DFT results

C40 TaSi2 (P6222) was studied in PET-OMat-S (machine-learned potential), where its minimum optical phonon frequency ω_min at the Γ point (imaginary modes negative) equals 106.1 cm^-1.

Within LDA, Al5GaN6 (P4/mmm) is found to have a minimum optical phonon frequency ω_min at the Γ point (imaginary modes negative) of 160.4 cm^-1.

Within PBEsol, NbTaCN (P3m1, No. 156) is found to have a minimum optical phonon frequency ω_min at the Γ point (imaginary modes negative) of 98.13 cm^-1.

Within PBEsol, a sheet of WTe2 (+1.6% biaxial strain in its plane) is found to have a minimum optical phonon frequency ω_min at the Γ point (imaginary modes negative) of 121.2 cm^-1.

Within PBE, Al2CuPt (P4/mmm, No. 123) is found to have a minimum optical phonon frequency ω_min at the Γ point (imaginary modes negative) of 93.56 cm^-1.

spinel Co2CuS4 (pressure: 10 GPa) was studied in PBEsol, where its minimum optical phonon frequency ω_min at the Γ point (imaginary modes negative) equals 139.2 cm^-1.

Within EAM (force field), CuMo3WTa (R3m, No. 160) is found to have a minimum optical phonon frequency ω_min at the Γ point (imaginary modes negative) of 40.56 cm^-1.

Within LDA, InGaAsBi (Pmm2, No. 25) is found to have a minimum optical phonon frequency ω_min at the Γ point (imaginary modes negative) of 32.33 cm^-1.

Within PBE+D3(BJ), In3NAs2 (I-4m2, No. 119) is found to have a minimum optical phonon frequency ω_min at the Γ point (imaginary modes negative) of 36.09 cm^-1.

Within EAM (force field), Al5Ni (C2/m, No. 12) is found to have a minimum optical phonon frequency ω_min at the Γ point (imaginary modes negative) of 102.5 cm^-1.

Cs2ClBr (P4/mmm, No. 123) was studied in PBEsol, where its minimum optical phonon frequency ω_min at the Γ point (imaginary modes negative) equals 38.04 cm^-1, its relative permittivity ε_r (electronic contribution, averaged over directions) equals 3.082, its static refractive index n(0) averaged over directions equals 1.756 and its extraordinary minus ordinary refractive index equals 0.000.

As measured, unstrained LaAlO3 (R-3c) has a refractive index of 2 (single crystal, at 611 nm). As measured, unstrained LaAlO3 (perovskite, R-3c) has an electronic permittivity of 4.51 (single crystal, FTIR reflectivity with factorized TO-LO fit). Within LDA, rhombohedral LaAlO3 (R-3c) (+2.4% uniaxial strain along [1-100], other dimensions held) is found to have a minimum optical phonon frequency ω_min at the Γ point (imaginary modes negative) of 41.00 cm^-1, a relative permittivity ε_r (electronic contribution, averaged over directions) of 4.724 and a static refractive index n(0) averaged over directions of 2.174.